Simulation summary

Calculations on xenotime-type lanthanum phosphate with PBEsol (remark: without LO-TO splitting) yield an ω_max(Γ) of 998 cm^-1. In the lab, LaPO4 (P21/c) shows a highest zone-centre phonon of 1092 cm⁻¹ (powder, 295 K, infrared absorption).
Calculations on LaYN2 (space group P4/mmm) with LDA (remark: doubtful: differences from other cells or methods may come from unequal k-meshes, smearings or other settings; without LO-TO splitting) yield an ω_max(Γ) of 392 cm^-1.
With MACE-MPA-0 (machine-learned potential), we obtain for TiMoCN (space group P3m1) (remark: without LO-TO splitting) an ω_max(Γ) of 529 cm^-1.
Calculations on CdHgSSe (space group R3m) with PBEsol (remark: without LO-TO splitting) yield an ω_max(Γ) of 257 cm^-1.
With rev-vdW-DF2, we obtain for cubic CsGeBr3 (space group Pm-3m) (remark: without LO-TO splitting) an ω_max(Γ) of 80 cm^-1. As measured, CsGeBr3 (R3m) has a highest zone-centre phonon of 160 cm⁻¹ (powder, unpolarised Raman).
Calculations on potassium tetrafluoroindate (KInF4) (space group I-4m2) with PET-MAD-S 1.6+D3(BJ) (machine-learned potential) (remark: without LO-TO splitting) yield an ω_max(Γ) of 540 cm^-1.
With SevenNet-l3i5 (machine-learned potential), we obtain for a sheet of InSbSe3 (remark: without LO-TO splitting) an ω_max(Γ) of 206 cm^-1.
With PBE, we obtain for Mg2CdZnO4 (space group P3m1) (+1.2% biaxial strain in the (11-20) plane) (remark: without LO-TO splitting) an ω_max(Γ) of 588 cm^-1.
With PBEsol, we obtain for HgZnS2 (space group P3m1) (+1% biaxial strain in the (10-10) plane) (remark: without LO-TO splitting) an ω_max(Γ) of 319 cm^-1.
With MACE-MPA-0 (machine-learned potential), we obtain for Ba2Sc4ZrTiO12 (space group Pm) (remark: without LO-TO splitting) an ω_max(Γ) of 657 cm^-1.
Calculations on Ge2Sb2SeTe4 (space group Cm) with PET-OMat-S (machine-learned potential) (remark: without LO-TO splitting) yield an ω_max(Γ) of 162 cm^-1.
With PBE, we obtain for Na2MoO4 (space group Fd-3m) (+1.5% biaxial strain in the (111) plane) (remark: without LO-TO splitting) an ω_max(Γ) of 864 cm^-1. Experimentally, unstrained Na2MoO4 (cubic spinel, Fd-3m) has a highest zone-centre phonon of 888 cm⁻¹ (powder, 300 K, Raman spectroscopy).